First-principles data

PdNi2Si4 in R-3m / DFT (PBEsol) (remark: doubtful) / electronic DOS in a window of about ±0.4 eV centered on the Fermi energy 0.268 states/eV per atom
ScCoC2 in P4/nmm, (100) slab, 11.6 Å thin film / HSE06 hybrid DFT / electronic DOS in a window of about ±0.2 eV centered on the Fermi energy 0.123 states/eV per atom
W2V2S7Se in P3m1, neutral vacant vanadium site (Va_V) (next to 6 S), 36-atom supercell / rVV10 / electronic DOS in a window of about ±0.4 eV centered on the Fermi energy 0.250 states/eV per atom / maximum local spin moment 0.816 μB
Ti8N4O in P-4m2, neutral vacant N site (Va_N) (site 1 of 3), 26-atom supercell / PBEsol+DMFT / long-time d-shell moment in the paramagnet (maximum over sites) 0.200 μB / highest instantaneous on-site magnetic moment of the d electrons 1.614 μB
Sc4CSe3 in I4/mmm / DFT-LDA / computed E_gap 0.00 eV
AlGaGeO5 in Cmc2_1 / DFT (PBEsol) / electron band mass 0.32 m0
MgMoN2 in P63/mmc, Lu substituting for Mo, 1 in 8 / TASK (remark: doubtful) / total magnetic moment per cell 1.08 μB
Hf3N2O3 in Cm, N-site Se (Se_N) (site 1 of 4), 1 out of 8 / PET-OMat-S+D3(BJ) (machine-learned potential) / substitution energy 3.40 eV
Zn4Se3Te in Pmm2, Te-site Bi (Bi_Te), 1 out of 4 / rVV10 (remark: doubtful: the moment doesn't fit the electron count, so bands are partly filled on this k-mesh) / computed largest energy gap near the Fermi level 0.394 eV / computed occupied-unoccupied gap 0.000 eV
KLi2As in Pmmn, Li-site Mn (Mn_Li), 1 out of 32 / HSE06 hybrid DFT (remark: doubtful: it includes the strain energy of another functional's geometry) / substitution energy 1.23 eV
Mg3Zn2In in P4/mmm, (110) slab, 9.2 Å thin film / r2SCAN meta-GGA / specific surface energy 0.76 J/m²
Hf2MoRu in P4/mmm, (110) slab, 11.4 Å thin film / r2SCAN meta-GGA / workfunction 4.28 eV
Cd2HgS3 in P3m1, (11-20) surface, 4.1 Å film / SCAN (remark: doubtful: it includes the strain energy of another functional's geometry) / specific surface energy 0.32 J/m²
LiLa2FeO6 in R-3, La-site K (K_La), 1 out of 8 / r2SCAN meta-GGA (remark: not the ground state) / total magnetic moment per cell 14 μB / maximum local spin moment 2.389 μB
VSn2Se6 in C2/m, sheet, 1-layer / BEEF-vdW / workfunction 5.91 eV
CoNi3Al4 in Pmmm, Ni-site Au (Au_Ni) (site 2 of 2), 1 out of 12 / r2SCAN meta-GGA / spin polarisation of the electronic states near the Fermi level -15.70 % / maximum local spin moment 0.966 μB
FrK2CrO4 in I-42m / r2SCAN meta-GGA / lattice parameter a 6.411 Å / c lattice constant 7.863 Å
Rb2RhF6 in P-3m1, (11-20) slab, 5.9 Å thin film / DFT (PBEsol) / maximum local spin moment 0.572 μB
Ni8Ga2Sb, (001) film, about 11 Å thick, orientation given in the ordered crystal's axes, with platinum in place of the outermost nickel / HSE06 hybrid DFT / electronic DOS in a window of about ±0.2 eV centered on the Fermi energy 0.451 states/eV per atom
Ir in R-3m, (0001) surface, 13.3 Å film / DFT (PBEsol) / workfunction 5.58 eV [experiment: Ir (phase not stated): work function = 5.4 eV (value at 0 K, vacuum thermionic emission)]
ZnSnPSb in I2_12_12_1, P-site C (C_P), 1 out of 8 / optPBE-vdW / substitution energy 2.74 eV
Co8Ni2Pt in C2/m / DFT (PBEsol) / electronic DOS in a window of about ±0.4 eV centered on the Fermi energy 1.105 states/eV per atom / spin polarisation of the electronic states near the Fermi level -60.89 % / maximum local spin moment 1.714 μB / alloy formation enthalpy from the C2/m parent compounds Co8Ni3 and Co8Pt3 6.653 meV per atom
VP2S6 in R3, sheet, 2 layers / TASK / maximum local spin moment 1.645 μB
Al4CN2O in I-42m, C-site P (P_C), 1 out of 5 / HSE06 hybrid DFT / computed occupied-unoccupied gap 0.000 eV
TiIrCuAl6 in P4mm, neutral vacant Al site (Va_Al) (next to 6 Al, 2 Cu and 2 Ir), 36 atoms per supercell, pure elements as reference / r2SCAN meta-GGA / formation energy 1.25 eV
IrPd3In4 in P4/mmm, neutral Pd-on-In antisite (next to 6 In, 4 Ir and 4 Pd), 32-atom cell, from the pure elements / PET-OMAD-S (machine-learned potential) / formation energy 0.43 eV
MnTeMoO6, O-site Cl (Cl_O) (3-fold site) in a sheet, 1 out of 24 / HSE06 hybrid DFT (remark: not the ground state; doubtful) / electron affinity (EA) 4.58 eV
IrCoAl2 in P4/mmm, (110) slab, 4.1 Å thin film / r2SCAN meta-GGA (remark: doubtful) / magnetization M 0.36 μ_B/atom
Ta3Nb3Mo2 in R-3m / r2SCAN meta-GGA / bulk elastic modulus 207 GPa
CePd2In in P6_3/mmc, In-site Ag (Ag_In), 1 out of 8 / DFT (PBEsol) / substitution energy 0.95 eV
monoclinic ZrO2, (001) slab, 5.2 Å thin film / r2SCAN meta-GGA / computed E_gap 4.42 eV [experiment: bulk ZrO2 (P21/c): band gap = 5.5 eV]
ZrTa3Ir4Si4 in Pm, Ta-site Mo (Mo_Ta) (next to 6 Ir, 5 Si and 4 Ta), 1 out of 6 / MACE-MPA-0 (machine-learned potential) / substitution energy 0.73 eV